K4Fe3F12 in C2/m; r2SCAN+U; volume: 14.0 Å³ per atom [experiment: K4Fe3F12 (R-3m): volume = 14.18 Å³/atom (296 K, diffraction)]
Mg3MoO6 in R-3, electrons; r2SCAN + SOC; Seebeck coefficient at 900 K (doping 1e+18 per cm³): -852 μV/K; Seebeck coefficient at 900 K (doping 1e+19 per cm³): -653 μV/K; Seebeck coefficient at 900 K (doping 1e+20 per cm³): -455 μV/K; Seebeck coefficient at 900 K (doping 1e+21 per cm³): -256 μV/K
CaTe2 in I4/mcm; HSE06 + SOC; undoped conductivity over relaxation time (300 K): 4.5e-05 ×10¹⁸ per Ω m s; undoped conductivity over relaxation time (600 K): 0.040 ×10¹⁸ per Ω m s; undoped conductivity over relaxation time (900 K): 0.48 ×10¹⁸ per Ω m s
La3ZnAlS7 in P6_3; r2SCAN meta-GGA; largest longitudinal e: 1.22 C/m²; largest longitudinal d: 41.3 pC/N; largest shear d: 44.1 pC/N; size of hydrostatic d: 11.3 pC/N; largest longitudinal g: 204 mV m/N; largest thickness coupling k2: 13.8 %
SrMn(PO4)2 in C2/m; r2SCAN+U and HSE06; electronic permittivity: 3.49; ionic permittivity: 9.16; refractive index: 1.87; birefringence: 0.123; reflectance below the gap: 0.092; electronic polarisability: 15.9 Å³ per formula unit
Al4SnO7 in Pmn21, at 300 K; r2SCAN meta-GGA; cubic forces at classical thermal displacements percent of harmonic: 14; four phonon percent of heat carrying phonons scattering: 9; tunnelling percent of conductivity: 4
MgMn2SnO6 in R3; r2SCAN+U and HSE06; elastic constant (C11): 308 GPa; elastic constant (C12): 140 GPa; elastic constant (C13): 103 GPa; elastic constant (C33): 245 GPa; elastic constant (C44): 70.0 GPa; elastic constant (C14): 10.1 GPa
chalcopyrite Ga0.5Al0.5N; r2SCAN meta-GGA (remark: signs depend on the cell's orientation); piezoelectric strain coefficient (d14): 2.5 pC/N; piezoelectric strain coefficient (d36): 2.4 pC/N
Tb2OS2 in P2_1/c, evaluated at temperature T = 300 K; r2SCAN meta-GGA; lattice thermal conductivity (a): 3.4 W/(m K); lattice thermal conductivity (b): 4.3 W/(m K); lattice thermal conductivity (c): 3.6 W/(m K)
Mg14NiMnO16 in Pmmm; r2SCAN+U and HSE06; highest polar longitudinal frequency: 709 cm-1
gamma-MnO(OH) in P21/c; r2SCAN+U (remark: without LO-TO splitting); highest zone-center phonon frequency: 2758 cm⁻¹ [experiment: highest zone-centre phonon = 2650 cm⁻¹ (gamma-MnOOH, powder, FTIR)]
TiAl3-type Pd3In in I4/mmm; r2SCAN meta-GGA; plasma energy: 5.9 eV; root mean square Fermi speed: 0.79 ×10⁶ m/s; states of both spins at Fermi level: 0.34 per eV per atom; electron phonon coupling lambda: 0.13; transport electron phonon coupling: 0.14; phonon energy below which half of the transport coupling lies: 14 meV
BaCuAsS4 in I-4; r2SCAN and r2SCAN+rVV10 (remark: signs depend on the cell's orientation); electrons' part of the Pockels coefficient (r51): 10.6 pm/V; electrons' part of the Pockels coefficient (r41): 5.29 pm/V; electrons' part of the Pockels coefficient (r13): 9.13 pm/V; electrons' part of the Pockels coefficient (r63): 4.56 pm/V
YCuOSe in P4/nmm; r2SCAN meta-GGA; rms displacement at 298 K (Se, c): 0.092 Å; rms displacement at 298 K (Se, perpendicular to c): 0.099 Å
AgFeF4 in Pmna; r2SCAN+U (remark: has imaginary modes; without LO-TO splitting); highest zone-center phonon frequency: 591 cm⁻¹
YAuGeS3 in Pnma; r2SCAN meta-GGA; mean on site force constant (Y): 121 N/m; mean on site force constant (Au): 109 N/m; mean on site force constant (Ge): 81 N/m; mean on site force constant (S): 117 N/m